Computed values

| Compound | Space group | Case | experiment | Method | Result |
|---|---|---|---|---|---|
| Pd3V2S8 | P-3m1 | - | - | r2SCAN+D3(BJ) | calculated smallest direct gap 1.509 eV |
| Ir2NiCuAl6 | Amm2 | - | - | GGA-PBEsol | formation energy -0.56 eV per atom |
| CaMg2Ge2 | I4/mmm | - | - | r²SCAN | lowest zone-center optical phonon frequency (negative if imaginary) 85.75 1/cm |
| Ga4AlAs3Sb2 | Imm2 | - | - | HLE16 | harmonic mean of the directional hole effective masses 0.085 m_e |
| K5AuBi2 | R-3m | - | - | GGA-PBEsol | elastic stiffness c33 39.68 GPa; elastic stiffness c44 1.74 GPa; Poisson's ratio (Hill) 0.348 |
| TaZnAl2 | P4/mmm | - | - | GGA-PBEsol | DOS near EF (about ±0.2 eV) 0.451 states/eV per atom; mean magnitude of the group velocity on the Fermi surface 5.886 10⁵ m/s; Hill-averaged shear modulus GH 79.29 GPa; isotropic Young's modulus in the Voigt–Reuss–Hill (VRH) scheme 199.5 GPa; E − E(I4/mmm) 23.12 meV per atom; Poisson's ratio (Hill) 0.258 |
| Sc3Ga2Al2N7 | R3m | - | - | r2SCAN+D3(BJ)-ATM | V/N 9.8 Å3/atom |
| CdHg2Te3 | P-3m1 | - | - | MACE-MPA-0 (machine-learned potential) | V/N 29.4 Å3/atom |
| MoP2 | Cmc21 | ε_[100] = -0.75%, uniaxial | - | GGA-PBEsol | DOS near EF (about ±0.2 eV) 0.161 states/eV per atom; ΔE vs. the undeformed cell 0.728 meV per atom; uniaxial stress σ (positive in tension) -2.172 GPa |
| Mg3VNi4 | R-3m | - | - | r²SCAN | DOS near EF (about ±0.2 eV) 0.744 states/eV per atom |
| Mn3CoFe6Ni6 | I4mm | ε_[001] = -1.5%, uniaxial | - | r²SCAN | DOS near EF (about ±0.4 eV) 0.668 states/eV per atom; spin polarization near EF -52.31 %; largest single-site spin moment (m_max) 3.607 Bohr magnetons |
| AgF2 | Cmce | - | AgF2 (Pbca): volume 13.59 Å³/atom (diffraction) | optB88-vdW | V/N 14.4 Å3/atom |
| Co2Au5Si | Pbam | - | - | PBEsol+DMFT | highest long-lived on-site d-electron moment in the paramagnetic (PM) phase 0.687 Bohr magnetons; largest instantaneous d-electron local moment 1.519 Bohr magnetons; quasiparticle mass enhancement factor m*/mb 2.261 |
| TeSe3O | P1 | +4.5% [010] uniaxial strain, lateral dimensions fixed | - | B3PW91 | calculated Eg 2.19 eV |
| SrYMg4Pt2 | Amm2 | ε_[100] = +2%, uniaxial | - | HSE03 | V/N 23.4 Å3/atom |
| ordered RuAs1.5P0.5 | Pm | - | - | TASK | harmonic mean of the directional hole effective masses 0.257 m_e |